First-principles data

- In$_{2}$S$_{3}$ in C2/m, #12, biaxial ε$_{∥}$ = +2%, (001) plane: r2SCAN meta-GGA average volume per atom 23.9 Å^3/atom [measured: unstrained In2S3 (R-3c): volume 21.83 Å³/atom (diffraction)]
- 2H-AuAlO2 in P63/mmc: SCAN+rVV10 average volume per atom 11.0 Å^3/atom
- BN in F$\bar{4}$3m, #216, +3.6% uniaxial strain parallel to [111]: SCAN average volume per atom 6.0 Å^3/atom [measured: unstrained BN (F-43m): volume 5.91 Å³/atom (diffraction)]
- ZrAl$_{7}$ in Fm$\bar{3}$m, #225: DFT-LDA average volume per atom 16.5 Å^3/atom
- Sr$_{2}$CaPbTe$_{4}$ in P2/m, #10: r2SCAN meta-GGA average volume per atom 35.8 Å^3/atom
- GaAlN2 in Cm: DFT (PBEsol) average volume per atom 10.9 Å^3/atom
- SrYPt$_{2}$Ga$_{2}$ in P$\bar{3}$m1, #164: r2SCAN+SOC average volume per atom 21.9 Å^3/atom
- PbInN in P4/nmm: r2SCAN+rVV10 average volume per atom 20.1 Å^3/atom
- In4TeN3 in Pm-3m: r2SCAN meta-GGA average volume per atom 17.7 Å^3/atom
- Y$_{2}$W$_{2}$S$_{9}$ in P$\bar{1}$, #2: PET-OMAD-S (machine-learned potential) average volume per atom 21.1 Å^3/atom
- AlGaTe$_{3}$ in Cc, #9, biaxial ε$_{∥}$ = -2%, (100) plane: PET-OMat-S (machine-learned potential) average volume per atom 32.2 Å^3/atom
- CaPtAu2 in P4/mmm: r2SCAN meta-GGA average volume per atom 18.3 Å^3/atom
- ordered AcAl$_{0.5}$In$_{0.5}$Te$_{2}$ in Pm, #6: r2SCAN+SOC average volume per atom 33.1 Å^3/atom
- ordered Si$_{0.5}$Sn$_{0.5}$ in R3m, #160: MS1 average volume per atom 27.4 Å^3/atom
- Mg$_{2}$ZrO$_{4}$ in Imma, #74: PET-OMAD-S (machine-learned potential) average volume per atom 11.8 Å^3/atom
- Ir4Ni in R-3m: r2SCAN+rVV10 average volume per atom 13.5 Å^3/atom